DFT results

With HSE06@PBE, we obtain for InGaAl2N4 (P-42m) (+2% uniaxial strain along [100]) a theoretical band gap of 2.8 eV.

Calculations on Al2LaO6Y (I-42m) ((100) in-plane biaxial strain of +2%) with PBE0@PBE yield a theoretical band gap of 6.0 eV.

Calculations on Cd2STe (P3m1) with DFT-HSE06 yield a theoretical smallest direct gap of 0.938 eV.

With bond-order (force field), we obtain for zinc-blende AsGa (+2.4% biaxial strain in (110), no Poisson relaxation) an energy relative to the unstrained cell of 14.01 meV/atom and a mean in-plane stress, positive in tension of 3.927 GPa.

With PET-MAD-S 1.6 (machine-learned potential), we obtain for O2Ti (P3_221) a volume of 20 Å³/atom. As measured, O2Ti (P42/mnm) has a volume of 10.39 Å³/atom (300 K, diffraction).

With DFT-PBEsol, we obtain for AsTa (I4_1md) a volume of 17 Å³/atom.

With DFT-PBEsol, we obtain for Fe5Co3PtNi (Amm2) (-1% biaxial strain in the (001) plane) a lattice constant a of 3.516 Å, a lattice constant b of 3.588 Å, a lattice constant c of 17.86 Å, a density of 10.46 g/cm³, a mean distance to the nearest neighbour of 2.468 Å and a shortest distance from Fe to its first shell of neighbours of 2.446 Å.

With PBE+D3, we obtain for Ba2O3 (I41md) an elastic constant C33 of 110.5 GPa, an elastic constant C44 of 18.52 GPa, a Poisson's ratio (Hill average) of 0.312, a longitudinal speed of sound in a polycrystal of 4.060 km/s, a transverse speed of sound in a polycrystal of 2.123 km/s and an elastic Debye temperature of 262.0 K.

Calculations on LiS2Sb (C2/c) (+1.6% strain along [010], no Poisson relaxation) with DFT (LDA) yield a theoretical band gap of 0.0 eV.

Calculations on HfN2Ti (P4/mmm) with DFT-r2SCAN yield a volume of 11 Å³/atom.

With DFT-PBEsol, we obtain for 1T-Cl2Fe (starting from the C2/m structure) a net magnetic moment of 1.3 μB/atom. In the lab, Cl2Fe (R-3m) shows a saturation moment per atom of 1.467 μB (single crystal, in a saturating field, 4.2 K, saturation magnetisation above the metamagnetic transition).

Calculations on cubic perovskite MoO3Pb (at p = 4 GPa) with DFT-PBE yield a volume of 13 Å³/atom.